Simulation summary

* Mn2Bi2SrO8 (R-3): DFT-r2SCAN magnetic moment per atom 0.00 μB/atom
* ordered PbGe0.5Si2.5 (Cmm2), ε_[001] = +0.8%, uniaxial: PET-OMat-S (machine-learned potential) E_strain 0.182 meV atom⁻¹, σ_uniaxial (tensile > 0) 0.361 GPa
* Mg3Sb2 (P-3m1), -1.5% (0001) biaxial strain: DFT-r2SCAN (remark: without LO-TO splitting) top zone-centre optical mode 259 cm^-1
* ordered Sn0.5Ge0.5S (Pm): DFT-PBEsol volumetric mass density 4.995 g/cm^3, nearest-neighbor distance averaged over all atoms 2.494 Å, lattice parameter a 4.099 Å, cell parameter along the b axis 3.842 Å, lattice parameter c 5.678 Å, β angle of the conventional unit cell 108.2 deg
* SnSe (Fm-3m), on the lattice of GeSe: DFT (LDA) B0 128 GPa [measured: unstrained SnSe (alpha-SnSe, GeS type, orthorhombic Pnma): bulk modulus 31.1 GPa (synchrotron powder XRD in DAC)]
* Ti3SnO8 (P3m1): DFT-r2SCAN computed E_gap 3.99 eV
* ordered GaTe0.25Se0.75 (P3m1), -0.5% (0001) biaxial strain: PET-OMat-S+D3(BJ) (machine-learned potential) volume 25.6 A^3/atom
* AlPtMo6 (Pm-3): DFT-PBE computed E_gap 0.00 eV